Computed values

formula  symmetry  system  lab value  method  remark  highest zone-center phonon [cm-1]
CuSrSBr  P4/nmm  -  -  DFT (PBEsol)  without LO-TO splitting  184
Mo4Cu3  Fmmm  -  -  DFT (PBEsol)  without LO-TO splitting  261
LaPt2Zn2  I4/mmm  -  -  HSE06 hybrid DFT  without LO-TO splitting  178
Sn3AlMg4Ba2  P-4m2  -  -  PET-OMat-S (machine-learned potential)  without LO-TO splitting  258
CoMn5  Amm2  -  -  PET-OMat-S (machine-learned potential)  without LO-TO splitting  279
Sc2GaB2P4N  Imm2  -  -  PET-MAD-S 1.6 (machine-learned potential)  without LO-TO splitting  1070
magnesium orthogermanate (Mg2GeO4)  I-42d  -  Mg2GeO4 (Fd-3m): highest zone-centre phonon = 777 cm⁻¹ (powder, Raman)  DFT (PBEsol)  without LO-TO splitting  755
Ni5Au2Sn  I4/mmm  -  -  DFT (PBEsol)  without LO-TO splitting  253
SnNi4  R-3m  -  -  r2SCAN meta-GGA  without LO-TO splitting  261
willemite-type zinc germanate  -  uniaxially strained by -3% along [0001]  unstrained Zn2GeO4 (R-3): highest zone-centre phonon = 802 cm⁻¹ (micro-Raman)  r2SCAN meta-GGA  without LO-TO splitting  806
TlAg2  Cmcm  -  -  HSE06 hybrid DFT  without LO-TO splitting  130
Ir2Sc4Li  R-3m  -  -  MACE-MPA-0 (machine-learned potential)  without LO-TO splitting  358
ZrHfSr2Sb4  P2/m  -  -  PET-MAD-S 1.6 (machine-learned potential)  without LO-TO splitting  176
Be2Sn2P3Bi  C2  -  -  vdW-DF2  without LO-TO splitting  486
wurtzite HgTe  P63mc  -  HgTe (zinc blende, F-43m): highest zone-centre phonon = 116 cm⁻¹ (film, 1.5 K, resonant Raman scattering)  Stillinger-Weber (force field)  without LO-TO splitting  171
Al7Ag2Y3  R-3m  -  -  PET-MAD-S 1.6 (machine-learned potential)  without LO-TO splitting  368
In4NP2As  P3m1  -  -  PET-MAD-S 1.6 (machine-learned potential)  without LO-TO splitting  519
C13H12N2O2  P-1  -  -  rVV10  without LO-TO splitting  3129
PbSnCuSe3  P21/m  -  -  PET-OMat-S (machine-learned potential)  without LO-TO splitting  213
cesium uranate (Cs2UO4)  I4/mmm  -  -  GAM  without LO-TO splitting  658
TiSnPb2O6  R3m  -  -  DFT (PBEsol)  without LO-TO splitting  775
InSbSe2Te  P3m1  -  -  rev-vdW-DF2  without LO-TO splitting  187
Sc2In3YSb6  P3m1  -  -  MACE-MPA-0 (machine-learned potential)  without LO-TO splitting  191
PdNb3  Pm-3n  -  -  SevenNet-0 (machine-learned potential)  without LO-TO splitting  189